[HSE06 hybrid DFT] scandium indium aluminum nitride (ScInAl2N4) [P-4m2], (100)-plane biaxial strain: -2.4%: theoretical direct band gap = 3.194 eV
[HSE06 hybrid DFT] K2TeBr6 [I4/m], constrained to the Rb2TeBr6 lattice: theoretical direct band gap = 3.188 eV
[vdW-DF3-opt1] Cd2SiS4 [I-42m], [100] axis strained uniaxially by +1%: theoretical direct band gap = 2.352 eV
[PBEsol0+SOC] ordered Cd0.6Hg0.4Se [I-4m2]: theoretical direct band gap = 1.118 eV
[HSE06 hybrid DFT] ordered W0.5Mo0.5S2 [R3m]: theoretical direct band gap = 1.907 eV; vs experiment: W0.5Mo0.5S2 (alloy, P63/mmc): smallest direct gap 1.85 eV (photoluminescence)
[HISS] Rb3LuBrCl5 [P1]: theoretical direct band gap = 6.622 eV
[GW (G0W0@PBEsol)] Hf2TiGeO8 [C222], on the lattice of Hf2SnGeO8: theoretical direct band gap = 4.834 eV
[HSE06 hybrid DFT] kesterite Ag2ZnSiSe4: theoretical direct band gap = 1.974 eV
[HISS] In4GaP3Sb2 [Imm2]: theoretical direct band gap = 0.719 eV
[B3PW91] 1T-HfS2, (0001)-plane biaxial strain: +0.5%: theoretical direct band gap = 3.201 eV
[HISS] ordered Sn0.5Si0.125Ge0.375 [Cm]: theoretical direct band gap = 0.323 eV
[HSEsol] copper gallium aluminum oxide (Cu2GaAlO4) [P-3m1], external pressure of 8 GPa: theoretical direct band gap = 3.775 eV
[r2SCAN+D4] InGa3P2As2 [P3m1], external pressure of 1 GPa: theoretical direct band gap = 1.063 eV
[HSEsol] 10H-ZnS [P63mc], -2.4% biaxial strain in the (0001) plane: theoretical direct band gap = 3.275 eV; vs experiment: unstrained ZnS (zincblende, F-43m): band gap 3.68 eV (300 K)
[r2SCAN meta-GGA] rubidium lead cadmium selenide (Rb2PbCd2Se4) [C2/m], [010] axis strained uniaxially by +2%: theoretical direct band gap = 2.243 eV
[DFT-LDA] Ba2ZnMoO6 [Fm-3m]: theoretical direct band gap = 2.454 eV